DFT-PBEsol run on GdGa2 (P6/mmm), (11-20) surface, 6.3 Å film finished: magnetic moment per atom = 2.41 μB per atom
DFT-PBEsol run on TaNi2Al, (110) thin film, about 13 Å thick, with Fe for the outermost Ni finished: magnetic moment per atom = 0.05 μB per atom
DFT-HSE06 run on TiVO4(010) (P21/m, #11), 11.0 Å film finished: magnetic moment per atom = 0.17 μB per atom
r2SCAN+D3(BJ) run on V2Pt3S3Se7 (Cm) finished: magnetic moment per atom = 0.13 μB per atom
HISS run on Mn3Ga2Al2, (100) film, about 8 Å thick (on the ordered crystal's own axes), with Tl for the outermost Al finished: magnetic moment per atom = 1.54 μB per atom
r2SCAN+rVV10 run on MnSeTe (P3m1, #156) finished: magnetic moment per atom = 1.02 μB per atom
DFT-HSE06 run on 1T-chromium ditelluride, nanosheet, 1 layer finished: magnetic moment per atom = 0.98 μB per atom
DFT-r2SCAN run on Co6Pd2Ni (C2/m, #12) finished: magnetic moment per atom = 1.39 μB per atom
HISS run on RuCoNi2(11-20) (P-6m2, #187), 3.8 Å film (remark: doubtful: the run may have ended in a false, metastable or unconverged electronic or spin state) finished: magnetic moment per atom = 1.57 μB per atom
DFT-HSE06 run on MgVN2(10-10) (R-3m, #166), 5.8 Å film finished: magnetic moment per atom = 0.25 μB per atom
MN15-L run on Zr3FeCo2Ga3 (P-62m, #189) finished: magnetic moment per atom = 0.31 μB per atom
DFT-HSE06 run on La3Cu2Sn2(100) (Immm, #71), 8.8 Å film finished: magnetic moment per atom = 0.15 μB per atom
BEEF-vdW run on UCu2Ge2 (I4/mmm, #139) finished: magnetic moment per atom = 0.54 μB per atom; vs observed: saturation moment per atom = 0.348 μB (single crystal, 2 K, SQUID magnetometry)
PBEsol+SOC run on VIrAl2 (Fm-3m), (110) surface, 4.3 Å film finished: magnetic moment per atom = 0.39 μB per atom
DFT-HSE06 run on BaNbRhO6(11-20) (P312, #149), 10.5 Å film finished: magnetic moment per atom = 0.11 μB per atom
HLE16 run on trirutile-type nickel tantalate(100), 9.5 Å film finished: magnetic moment per atom = 0.22 μB per atom
SCAN+rVV10 run on BaVO3 (R-3m) finished: magnetic moment per atom = 0.20 μB per atom
vdW-DF-cx+SOC run on CaCo2Sn2 (I4/mmm), (100) surface, 8.3 Å film finished: magnetic moment per atom = 0.44 μB per atom
DFT-PBEsol run on CoPd2Ni5(001) (Immm, #71), 15.0 Å film finished: magnetic moment per atom = 0.70 μB per atom
DFT-PBEsol run on Co7Ga3(110) (C2/m, #12), 7.6 Å film finished: magnetic moment per atom = 0.87 μB per atom
DFT-PBEsol run on cobalt pyrovanadate(110) (C2/m, #12), 9.8 Å film finished: magnetic moment per atom = 0.55 μB per atom
DFT-PBEsol run on YMnFeSi2(100) (I-4m2, #119), 7.7 Å film finished: magnetic moment per atom = 0.60 μB per atom
DFT-r2SCAN run on Ni10HgAu (C2/m, #12) finished: magnetic moment per atom = 0.55 μB per atom
DFT-r2SCAN run on Pt6Ni5P(001) (Immm, #71), 5.7 Å film finished: magnetic moment per atom = 0.49 μB per atom